HSE06 run on CaCd2P2 (P-3m1) finished: formation energy = -0.7 eV atom⁻¹
r2SCAN run on TbMo2Al4 (I4/mmm) finished: formation energy = -0.4 eV atom⁻¹
r2SCAN+U run on MgVSi2O6 (C2/c) finished: formation energy = -2.9 eV atom⁻¹
r2SCAN+rVV10 run on CaYSbSe4 (P2/m) finished: formation energy = -1.5 eV atom⁻¹
revTPSS run on Ca2Ag3Zn (Cm) finished: formation energy = -0.2 eV atom⁻¹
r2SCAN run on PrPdAu (C2/m) finished: formation energy = -0.8 eV atom⁻¹
r2SCAN run on BaZnBe2O4 (P-62c) finished: formation energy = -2.6 eV atom⁻¹
r2SCANh run on Zr4Mo7TeO32 (P1) finished: formation energy = -2.4 eV atom⁻¹
r2SCAN+rVV10 run on In3GaTe4 (I-42m) finished: formation energy = -0.4 eV atom⁻¹
r2SCANh run on BaCu2SnS4 (P3121) finished: formation energy = -1.0 eV atom⁻¹
r2SCAN run on LiTmMo2O8 (P2/c), no spin finished: formation energy = -2.6 eV atom⁻¹
r2SCAN+U run on tavorite LiCr(PO4)F finished: formation energy = -2.7 eV atom⁻¹
r2SCAN run on K4Nb2O7 (C2/m) finished: formation energy = -2.5 eV atom⁻¹
r2SCAN+rVV10 run on K2SnSe2 (P21/c) finished: formation energy = -1.0 eV atom⁻¹
r2SCAN+rVV10 run on La2Y2O (P4/mmm) finished: formation energy = -1.3 eV atom⁻¹
r2SCAN run on ScRhSi (Pnma) finished: formation energy = -1.2 eV atom⁻¹
r2SCAN run on α-ZnP2 finished: formation energy = -0.3 eV atom⁻¹ [measured: formation enthalpy -101.7 kJ/mol (tetragonal, 298 K)]
r2SCAN run on Ti8Al24C (R3m), spin-restricted finished: formation energy = -0.3 eV atom⁻¹
r2SCAN run on Sc2Ni3Ge5 (Cmc2_1) finished: formation energy = -0.5 eV atom⁻¹
r2SCAN run on B2 YMg, spin-restricted finished: formation energy = -0.1 eV atom⁻¹ [measured: YMg (Pm-3m): formation enthalpy -25.2 kJ/mol (powder)]
r2SCAN run on UNiB4 (I4/mmm) finished: formation energy = -0.5 eV atom⁻¹
r2SCAN run on CeCu4Al (Cmmm) finished: formation energy = -0.3 eV atom⁻¹
r2SCAN run on Sr3Cu8Sn4 (P63mc) finished: formation energy = -0.3 eV atom⁻¹
r2SCAN+rVV10 run on K2NiF4-type Sr2HfO4 finished: formation energy = -3.5 eV atom⁻¹
r2SCAN+U run on Li2NiTiO4 (P2/m) finished: formation energy = -2.4 eV atom⁻¹
r2SCAN run on Ag6In (R-3) finished: formation energy = 0.0 eV atom⁻¹
HSE06 run on Tl2Ti2O5 (C2/m) finished: formation energy = -2.3 eV atom⁻¹
r2SCAN+rVV10 run on NaCN2H (Pbcm) finished: formation energy = -0.4 eV atom⁻¹
r2SCAN run on Hf2Ti2C3 (C2/m) finished: formation energy = -1.0 eV atom⁻¹
r2SCAN+rVV10 run on Y6BiS4 (Cmcm) finished: formation energy = -1.9 eV atom⁻¹
r2SCAN run on Bi7Ru16SbO48 (P-31m) finished: formation energy = -1.2 eV atom⁻¹
r2SCAN run on Fe3HfO8 (Immm) finished: formation energy = -1.9 eV atom⁻¹